| formula | symmetry | case | method | result | observed |
|---|---|---|---|---|---|
| B5P3Sb2 | No. 160 | +3% isotropic strain within the (0001) plane | DFT-LDA | calculated smallest direct gap 0.849 eV | - |
| MgSe | No. 136 | +0.8% isotropic strain within the (100) plane | r2SCAN meta-GGA | calculated band gap 3.27 eV | unstrained MgSe (zinc blende, F-43m): band gap = 4.05 eV (300 K) |
| RbYS2 | No. 166 | fixed CsYS2 cell | HSE06 hybrid DFT | calculated smallest direct gap 3.780 eV | - |
| LaLuY2O6 | No. 6 | - | SevenNet-l3i5 (machine-learned potential) | volume 14.3 Å³/atom | - |
| Ti5Al2 | No. 12 | under 6 GPa | DFT (PBEsol) | volume 15.4 Å³/atom | - |
| alpha-AgGaO2 | - | - | evGW@r2SCAN | calculated smallest direct gap 3.809 eV | AgGaO2 (Pna21): band gap = 2.2 eV (powder) |
| BeCu2SiTe4 | No. 121 | - | r2SCAN+rVV10 | formation energy -0.17 eV/atom | - |
| In2Ga2N3As | No. 25 | +3.6% isotropic strain within the (010) plane | AM05 | density of states within about 0.2 eV of the Fermi level 0.152 states/eV per atom | - |
| Be2Cd3STe4 | No. 44 | under 8 GPa | r2SCAN meta-GGA | mean electronic relative permittivity 7.397; long-wavelength refractive index (mean over directions) 2.720 | - |
| Ag3HF2 | No. 164 | - | DFT (PBEsol) | density of states within about 0.2 eV of the Fermi level 0.097 states/eV per atom | - |
| w-BN | No. 186 | sheared by +2.25% between the [11-20] and [1-100] axes | PET-OMat-S (machine-learned potential) | lowest optical phonon at the zone centre (negative if imaginary) 452.7 cm⁻¹ | - |
| InGa2Al3As6 | No. 156 | fixed InGa2Al3P6 cell | DFT (PBEsol) | lowest optical phonon at the zone centre (negative if imaginary) 23.08 cm⁻¹ | - |